First-principles data

Calculations on Na2ZnSnSe4 (space group I-42m) with MS-PBEl yield a volume of 24.9 Å³/atom.

With LDA, we obtain for PdAu6Ga (space group I4/mmm) a theoretical band gap of 0.00 eV.

With LDA, we obtain for MgCd5ZnTe7 (space group R3m) (remark: doubtful: it includes the strain energy of another functional's geometry) a formation energy of -0.33 eV/atom.

With HSE06, we obtain for wurtzite MgTe (space group P63mc) a theoretical band gap of 3.28 eV. Experiment gives it a band gap of 3.49 eV (β, wurtzite, direct).

Calculations on BaPdSn2 (space group Cmcm) with PET-MAD-S 1.6 (machine-learned potential) yield a lowest optical phonon at the zone centre (negative if imaginary) of 51.66 cm⁻¹.

Calculations on Rb2AgBiBr6 (space group Fm-3m) (-1% uniaxial strain along [111]) with r2SCAN yield a lattice constant a of 11.27 Å, a density of 4.489 g/cm³, a mean distance to the nearest neighbour of 3.029 Å, a shortest distance from Ag to its first shell of neighbours of 2.789 Å, a longest distance from Ag to its first shell of neighbours of 2.789 Å and a mean transverse strain of 0.383 %.

Calculations on Pd5AuGe3 (space group P63/mcm) (at 2.5 GPa) with r2SCAN yield a density of states within about 0.4 eV of the Fermi level of 0.414 states/eV per atom.

With TASK, we obtain for TaI3Br (space group C2/m) a theoretical smallest direct gap of 0.961 eV.

Calculations on TiVMo2O6 (space group R3) (-1% uniaxial strain along [0001]) with PBEsol+DMFT yield a largest lasting moment of a d shell in the paramagnet of 1.534 μB and a largest instantaneous moment of a d shell of 2.126 μB.

With HSE06, we obtain for Ti4CoAl3 (space group Cm) (+1% biaxial strain in the (001) plane) a volume of 15.5 Å³/atom.

Calculations on In2O3 (space group Cmc21) (+3% biaxial strain in the (001) plane) with r2SCAN+rVV10 yield an electron effective mass of 0.28 m_e. Experimentally, unstrained In2O3 (cubic, Ia-3) has an electron mass of 0.3 m_e.

Calculations on Ta5WCo6 (space group Immm) with PBEsol (remark: without LO-TO splitting) yield a highest zone-center phonon of 277 cm-1.

With PBEsol, we obtain for LiScTe2 (space group Pmma) an energy relative to the P-3m1 order of 60.50 meV/atom.

With PBEsol, we obtain for NaHg2GaS4 (space group Ama2) (remark: doubtful) a hole mass (harmonic mean over directions) of 0.368 m_e.

Calculations on Zr2Sn3Se10 (space group C2/m) (-0.8% uniaxial strain along [010]) with r2SCAN+D3(BJ) yield a volume of 26.1 Å³/atom.

With r2SCANh, we obtain for Li3PO4 (space group I-42m) a volume of 9.4 Å³/atom. Measurements on Li3PO4 (Pnma) find a volume of 9.89 Å³/atom (diffraction).

Calculations on Fr3RbBrCl3 (space group Amm2) (on the lattice of Fr3KBrCl3) with r2SCAN yield a theoretical band gap of 4.73 eV.

Calculations on PbSnS3 (space group Cmcm) with r2SCAN yield a transverse speed of sound in a polycrystal of 2.079 km/s and an elastic Debye temperature of 239.2 K.

Calculations on ordered Co3Al2.5Ga1.5 (space group Pm) with HSE06 yield a theoretical band gap of 0.00 eV.

With r2SCAN, we obtain for Ti2Co (space group I4/mmm) a magnetic moment of 0.18 μB/atom.

Calculations on GaAlPSb (space group P-4m2) with PBEsol yield a formation energy of -0.23 eV/atom.

With PBEsol, we obtain for RuPd4NiSi3 (space group Amm2) a volume of 13.3 Å³/atom.

Calculations on Ir2MnZn5 (space group I4/mmm) with PBEsol yield a volume of 13.4 Å³/atom.

Calculations on DyIrAl2 (space group Cmcm) (on the lattice of DyNiAl2) with HSE06 yield a density of states within about 0.2 eV of the Fermi level of 0.432 states/eV per atom, a spin polarisation near the Fermi level of -1.16 % and a largest spin moment on one atom of 5.108 μB.